First-principles data

[DFT-HSE06] La3O7P (space group C2/m, No. 12): theoretical bandgap energy = 5.57 eV
[r2SCAN+rVV10] RbK3(SeO3)2 (space group P-3): theoretical bandgap energy = 4.67 eV
[evGW0] HfZrO4 (space group Cmmm): theoretical bandgap energy = 6.11 eV
[DFT-HSE06] Ba5Bi5O13 (space group C2, No. 5): theoretical bandgap energy = 0.68 eV
[r2SCAN+rVV10] CsHg3 (space group P63/mmc, No. 194): theoretical bandgap energy = 0.00 eV
[GW (G0W0@r2SCAN)] BeMgSe2 (space group I-42d, No. 122), start: r²SCAN: theoretical bandgap energy = 4.54 eV
[DFT-HSE06] Ca5N6Si2 (space group C2/m, No. 12): theoretical bandgap energy = 3.72 eV
[HSEsol] TlCu11Nb4Te16 (space group I-42m): theoretical bandgap energy = 1.07 eV
[DFT-HSE06] Al2O7SiSr2 (space group P21, No. 4): theoretical bandgap energy = 6.00 eV; vs lab value: Al2O7SiSr2 (tetragonal, P-421m): optical gap = 5.72 eV (powder, host absorption edge, undoped, diffuse reflectance)
[DFT-r2SCAN] AgPPd5 (space group P4/mmm, No. 123): theoretical bandgap energy = 0.00 eV
[DFT-r2SCAN] Ga2Mg3O6 (space group I4/mmm, No. 139): theoretical bandgap energy = 2.21 eV
[r2SCAN+U] O7SbVY2 (space group Imma, No. 74): theoretical bandgap energy = 1.32 eV
[DFT-HSE06] rock-salt CaTe: theoretical bandgap energy = 2.34 eV; vs lab value: optical gap = 4.1 eV
[DD-RSH-CAM with spin-orbit coupling] N3ScY2 (space group P-3m1, No. 164): theoretical bandgap energy = 0.98 eV
[DFT-HSE06] CdCu2S2SnTe2 (space group Fmm2, No. 42): theoretical bandgap energy = 0.54 eV
[DFT-r2SCAN] Pt6Cu5In (space group C2/m): theoretical bandgap energy = 0.00 eV
[DFT-HSE06] SrCa4O5 (space group I4/m): theoretical bandgap energy = 5.17 eV
[DFT-HSE06] B3Ba4O10Tb (space group Cm, No. 8) (remark: 4f levels left out): theoretical bandgap energy = 5.48 eV
[r2SCAN+rVV10] PtTe2 (space group P-3m1), no spin: theoretical bandgap energy = 0.00 eV; vs lab value: PtTe2 (layered 1T, P-3m1): band gap = 0.5 eV (monolayer, scanning tunneling spectroscopy)
[r2SCAN+U] Ca2O5W (space group P21/c, No. 14): theoretical bandgap energy = 3.38 eV
[DD-r2SCANH with spin-orbit coupling] Lu2S4Zn (space group Pnma, No. 62): theoretical bandgap energy = 3.80 eV; vs lab value: band gap = 3.7 eV (olivine type)
[DFT-HSE06] Cu2Se2SiTe2Zn (space group C2, No. 5): theoretical bandgap energy = 1.45 eV
[DFT-HSE06] SrO2 (space group I4/mmm): theoretical bandgap energy = 4.59 eV
[DFT-HSE06] tavorite-type FLiO4PV: theoretical bandgap energy = 3.10 eV
[DFT-HSE06] Ca2SeCl2 (space group P-3m1): theoretical bandgap energy = 4.31 eV
[DD-RSH-CAM with spin-orbit coupling] As4Se4 (space group P21/c): theoretical bandgap energy = 1.96 eV; vs lab value: As4Se4 (amorphous): optical gap = 2.0 eV (approximate)
[DFT-HSE06] Ba2O24Ti11 (space group P1, No. 1): theoretical bandgap energy = 4.36 eV
[DFT-HSE06] CdK4P2 (space group R-3m, No. 166): theoretical bandgap energy = 1.47 eV
[DFT-HSE06] CrSi (space group P213, No. 198): theoretical bandgap energy = 0.00 eV; vs lab value: band gap = 0 eV (metallic, no gap)
[DFT-r2SCAN] ErIrP (space group I41md) (remark: 4f levels left out): theoretical bandgap energy = 0.00 eV
[an optimally tuned hybrid with spin-orbit coupling] CuPt-ordered GaAlAs2 (space group R3m): theoretical bandgap energy = 1.88 eV
[DFT-r2SCAN] GdLiTe2 (space group P3m1, No. 156): theoretical bandgap energy = 1.46 eV